Simulation summary

ordered MoS0.5Se1.5 (P3m1), +4.5% shear strain between [1-100] and [11-20] by DFT (LDA) => hole mass (harmonic mean over directions) 0.891 m_e, energy relative to the unstrained cell 9.341 meV/atom, shear stress 3.501 GPa
HfGeO4 (R-3m) by PET-OMat-S (machine-learned potential) => volume 25.6 Å³/atom; vs expt.: HfGeO4 (I41/a): volume = 10.34 Å³/atom (diffraction)
CuAu-ordered Al0.5In0.5As (P-4m2) by DFT-PBE => computed band gap 0.71 eV
beryllium hafnium silicide BeHfSi (P63/mmc) by MACE-MPA-0 (machine-learned potential) => formation energy -0.66 eV/atom
Cs2Sn2Cl3Br3 (Pmm2) by DFT-HSE06 => computed band gap 1.38 eV; vs expt.: CsSnCl1.5Br1.5 (alloy, Pm-3m): band gap = 2.26 eV (diffuse reflectance)
ordered CrS0.5Se0.5 (P3m1) by WC => net magnetic moment 2.00 μB/atom
Sn2S3Se (Pm), +2% biaxial strain in the (100) plane by DFT (LDA) => volume 22.9 Å³/atom
Mg2GeSiN4 (I-4), at 5 GPa by GW (G₀W₀@PBE) => computed band gap 4.87 eV
Y3Ag4 intermetallic (R-3) by PET-OMat-S (machine-learned potential) => elastic constant C44 19.33 GPa, Poisson's ratio (Hill average) 0.353, longitudinal speed of sound in a polycrystal 3.643 km/s, transverse speed of sound in a polycrystal 1.734 km/s, elastic Debye temperature 202.9 K
hafnium zirconium niobium nitride HfZrNbN3 (P21/m) by DFT (LDA) => density of states within about 0.4 eV of the Fermi level 0.340 states/eV per atom
CaCu5-type Co5La, +1.6% biaxial strain in the (11-20) plane by DFT-PBEsol => net magnetic moment 1.13 μB/atom; vs expt.: unstrained Co5La (CaCu5 type, P6/mmm): saturation moment per atom = 1.18 μB
Sn2GeSiO8 (Pmmm) by DFT-r2SCAN => volume 10.4 Å³/atom
CdSn2SeTe2 (P3m1) by DFT-PBE => bulk modulus 42 GPa
fluorite-type nickel disilicide, +1.2% uniaxial strain along [001] by RPBE => volume 13.7 Å³/atom; vs expt.: unstrained NiSi2 (Fm-3m): volume = 13.17 Å³/atom (diffraction)
tantalum platinum sulfide TaPt4S10 (C2/m) by vdW-DF-cx (remark: doubtful) => density of states within about 0.4 eV of the Fermi level 0.265 states/eV per atom
HfWS2Se2 (P3m1) by rev-vdW-DF2 => volume 21.3 Å³/atom
V3Co (Pm-3n), on the lattice of V3Rh by DFT-PBE (remark: doubtful) => density of states within about 0.2 eV of the Fermi level 0.861 states/eV per atom
ordered Hf0.5Zr0.5O2 (I41/a), +3% biaxial strain in the (001) plane by DFT-PBE (remark: doubtful) => hole mass (harmonic mean over directions) 1.421 m_e
HfSSe (R3m) by PET-OMat-S (machine-learned potential) => elastic constant C44 23.64 GPa
Sn6SiC5 (Cm) by DFT-PBEsol => density of states within about 0.4 eV of the Fermi level 0.259 states/eV per atom
calcium lanthanum sulfide (I-42d), +2% biaxial strain in the (001) plane by DFT-r2SCAN => lowest optical phonon at the zone centre (negative if imaginary) 68.61 cm⁻¹
SnSi3 (Pmma), +4.5% uniaxial strain along [010] by DFT-PBE => longest distance from Si to its first shell of neighbours 2.605 Å, mean transverse strain -1.304 %
AgInSn2 intermetallic (P-6m2), -2% uniaxial strain along [11-20] by DFT (LDA) => uniaxial stress, positive in tension -0.471 GPa
Ge2SSe (Pmn21), +2.4% biaxial strain in the (010) plane by HSE06@PBE => computed band gap 1.63 eV; vs expt.: unstrained Ge2SSe (alloy, Pnma): band gap = 1.28 eV (optical absorption)
AlB3N4 (R3m) by rVV10 => computed band gap 0.35 eV
VTi4CN4 (R3m), +1% uniaxial strain along [0001], other dimensions held by DFT-PBE => mean distance to the nearest neighbour 2.112 Å, shortest distance from C to its first shell of neighbours 2.076 Å, longest distance from C to its first shell of neighbours 2.126 Å
beta-MgAg, on the lattice of AgCd by MACE-MPA-0 (machine-learned potential) => shear modulus (Hill average) 19.78 GPa, Young's modulus (Hill average) 52.15 GPa, elastic constant C11 58.15 GPa, elastic constant C12 42.70 GPa, elastic constant C44 36.37 GPa; vs expt.: unstrained MgAg (beta', Pm-3m): C11 = 87.2 GPa (single crystal, 77 K), C12 = 57.65 GPa (single crystal, 200 K); unstrained MgAg (Pm-3m): C44 = 47.55 GPa (single crystal, 300 K, ultrasonic pulse-echo)
titanium niobium oxide Ti3NbO8 (P2/m), +3% biaxial strain in the (100) plane by rVV10 => computed band gap 0.00 eV
ordered Ta0.5Nb0.5I4 (P422) by DFT-PBEsol (remark: doubtful) => mean distance to the nearest neighbour 2.912 Å
TiSi2O6 (C222) by DFT (LDA) => formation energy -3.07 eV/atom
hafnium niobium tungsten nitride Hf3Nb2WN6 (Cmmm), at 5 GPa by DFT-PBEsol => lattice constant a 4.401 Å, lattice constant b 13.17 Å, lattice constant c 4.407 Å, density 12.86 g/cm³, mean distance to the nearest neighbour 2.188 Å, shortest distance from N to its first shell of neighbours 2.168 Å
calcium cadmium cobalt oxide CaCdCo4O8 (F-43m), -2% biaxial strain in the (001) plane by PW91 => computed smallest direct gap 0.704 eV